| Formula | Symmetry | Case | Functional | Remark | Result | measured |
|---|---|---|---|---|---|---|
| Ba1 Te1 | - | film with its surfaces parallel to the (110) planes, approximately 10 Å thick, with Ca on the outermost Ba sites | HSE06@PBE | - | computed min. direct gap 2.587 eV | - |
| SiO2 | P6422 | - | DFT-r2SCAN | - | computed energy band gap 6.29 eV | SiO2 (quartz, P3121): band gap 9.0 eV (approximate) |
| ordered PbZr₀.₅Ti₀.₅O₃ | No. 25 | - | PBE0 | - | computed largest energy gap near the Fermi level 4.123 eV; computed gap between the highest occupied and lowest unoccupied levels 4.123 eV | - |
| (010) Ga1 In2 Sb3 surface | No. 44 | 6.8 Å thick | DFT-r2SCAN | - | ionisation energy 4.68 eV | - |
| (110) Al1 Ni1 Ru1 Ta1 surface | No. 99 | 8.6 Å thick | DFT-PBE | - | computed energy band gap 0.00 eV | - |
| Bi2 Ge1 Se2 Te2 | No. 160 | free-standing 2D crystal, number of layers: 1 | rev-vdW-DF2 | doubtful: the gap is so narrow that the bands may be crossed or inverted | computed min. direct gap 0.395 eV | - |
| SeS | P4/mmm | (001) surface, 13.7 Å film | DFT-r2SCAN | - | mean density of states in a window of roughly ±0.2 eV centred on E_F 0.396 states/eV per atom | - |
| Ag1 As1 Au1 K4 Sb1 | No. 8 | - | DFT-PBE | doubtful: it includes the strain energy of another functional's geometry | mixing enthalpy with respect to C2/m K₄AgAuSb₂ and C2/m K₄AgAuAs₂ 2.431 meV per atom | - |
| Ca1 F4 Mg1 | No. 123 | - | DFT-r2SCAN | - | computed energy band gap 6.94 eV | - |
| C4 Si1 | No. 166 | - | DFT-r2SCAN | - | computed energy band gap 1.06 eV | - |
| Ag2S | Cmcm | - | PET-OMAD-S (machine-learned potential) | - | average volume per atom 18.9 Å3/atom | Ag2S (P21/c): volume 17.97 Å³/atom (diffraction) |
| hcp Li | P63/mmc | (0001) surface, 7.6 Å film | DFT-PBE | - | computed energy band gap 0.00 eV | bulk Li (phase not stated): band gap 0 eV (a metal, no gap) |
| Se2 Ta1 | No. 194 | free-standing 2D crystal, 2-layer slab | PBE+D3(BJ) | - | mean nearest-neighbor separation 2.597 angstrom; thickness between the outermost atoms 9.729 angstrom; average spacing between neighboring layers 6.359 angstrom | - |
| Cd1 Ge1 N2 | No. 156 | - | DFT-PBEsol | doubtful | mean density of states in a window of roughly ±0.4 eV centred on E_F 0.114 states/eV per atom | - |
| ordered In₀.₅Ga₀.₅As₀.₁₂₅P₀.₈₇₅ | No. 6 | - | revTPSS | - | electron band mass 0.07 mₑ | - |
| Bi1 Sb1 Te3 | No. 160 | free-standing 2D crystal, number of layers: 1 | PBE+D3(BJ) | - | cleaving energy 0.46 J/m2 | - |